First-principles data

With optPBE-vdW, we obtain for antifluorite Li2Te (Fm-3m) a calculated electronic band gap of 2.62 eV. With HSE06, we obtain for ScNbO4 (Cmc21) (+0.8% biaxial strain in the (001) plane) a calculated electronic band gap of 4.48 eV. In experiments on unstrained ScNbO4 (monoclinic wolframite-type, P2/c), the band gap is 4.8 eV (powder, UV-vis diffuse reflectance). With r2SCAN+rVV10, we obtain for cubic CuCoRhTa (No. 216) a calculated electronic band gap of 0.00 eV. With HSE06, we obtain for hexagonal Al3CoSc3Ge2 (No. 189) (+1.5% biaxial strain in the (10-10) plane, other dimensions held) a calculated electronic band gap of 0.00 eV. With MN12-SX, we obtain for orthorhombic VTl3O4 (No. 44) (-1.5% uniaxial strain along [100]) a calculated electronic band gap of 3.44 eV. Calculations on orthorhombic Ga3PSb2 (No. 25) with CAM-B3LYP yield a calculated electronic band gap of 2.93 eV. Calculations on GeTiO4 (Cc) (-2% biaxial strain in the (100) plane) with evGW0@PBEsol (remark: doubtful: the step to a band edge, which was taken from another method's bands, may not hold here) yield a calculated electronic band gap of 7.25 eV. Calculations on monoclinic SrC2N2Se2 (No. 15) with evGW0@r2SCAN yield a calculated electronic band gap of 6.04 eV. With HSE06, we obtain for trigonal Al2GaAs3 (No. 156) a calculated electronic band gap of 1.99 eV. Calculations on orthorhombic AlCuCoHf (No. 25) with HSE12 yield a calculated electronic band gap of 0.00 eV. Calculations on orthorhombic SiC (No. 58) (at 9 GPa) with r2SCAN50 yield a calculated electronic band gap of 3.53 eV. As measured, SiC (hexagonal, P63mc) at ambient pressure has a band gap of 3.26 eV. With MS1, we obtain for rhombohedral ZrCrCN (No. 160) (remark: not the ground state) a calculated electronic band gap of 0.00 eV. Calculations on La2YAlN (P4/mmm) with HSE06 yield a calculated electronic band gap of 0.00 eV. With r2SCAN, we obtain for tetragonal InCuTe2 (No. 122) a calculated electronic band gap of 0.43 eV. Experimentally, it has a band gap of 0.98 eV (chalcopyrite). Calculations on monoclinic BiAl2SbTe4 (No. 10) (on the lattice of Al2BiAsTe4) with HSE06 yield a calculated electronic band gap of 0.00 eV. Calculations on ZrAgAl2 (P4/mmm) (on the lattice of ZrCuAl2) with HSE06 yield a calculated electronic band gap of 0.00 eV. Calculations on rhombohedral InCdPTe (No. 160) with HSE06 yield a calculated electronic band gap of 0.56 eV. Calculations on monoclinic TeSe2 (No. 12) with r2SCAN+D4 yield a calculated electronic band gap of 0.46 eV. Calculations on hexagonal ZnO (No. 186) with GW (G₀W₀@r2SCAN) yield a calculated electronic band gap of 2.21 eV. In experiments on ZnO (wurtzite, P63mc), the band gap is 3.2 eV. With LDA, we obtain for chalcopyrite InCuS2 (No. 122) (remark: doubtful: the gap is so narrow that the bands may be crossed or inverted) a calculated electronic band gap of 0.02 eV. Experimentally, InCuS2 (I-42d) has a band gap of 1.5 eV (optical absorption and thermoreflectance). Calculations on cubic Li3PSe4 (No. 215) (on the lattice of Li3PS4) with HSE06 yield a calculated electronic band gap of 2.90 eV. Calculations on hexagonal Au3Nb4 (No. 191) (on the lattice of Nb4Cu3) with vdW-DF-cx yield a calculated electronic band gap of 0.00 eV. Calculations on mazorite (Ba3P2O8) (+4.5% shear strain between [1-100] and [11-20]) with HISS yield a calculated electronic band gap of 7.88 eV. Calculations on trigonal Ni4PdCo (No. 156) (+2.4% uniaxial strain along [11-20]) with r2SCAN yield a calculated electronic band gap of 0.00 eV. Calculations on tetragonal Ag3Y2Ba (No. 123) with vdW-DF2 yield a calculated electronic band gap of 0.00 eV. With r2SCAN, we obtain for tetragonal BaCsBr3 (No. 140) a calculated electronic band gap of 4.89 eV. Calculations on L12 SnNi3 (-1.5% biaxial strain in the (001) plane) with revTPSS yield a calculated electronic band gap of 0.00 eV. When unstrained SnNi3 (P63/mmc) is measured, the band gap is 0 eV (metallic, no gap). With HSE06, we obtain for monoclinic NbInO4 (+4.5% shear strain between [100] and [010]) a calculated electronic band gap of 4.88 eV. Calculations on Sr2CaInN (P4/mmm) with HSE12s yield a calculated electronic band gap of 0.00 eV. Calculations on trigonal ordered TaReS3.5Se0.5 (No. 156) with HSE06+D3(BJ) yield a calculated electronic band gap of 0.00 eV. With HSE06, we obtain for tetragonal ordered ZnS0.25Se0.5Te0.25 (No. 121) (-1% uniaxial strain along [001]) a calculated electronic band gap of 2.32 eV. Calculations on Sc3AgAl2 (P4/mmm) with r2SCAN yield a calculated electronic band gap of 0.00 eV.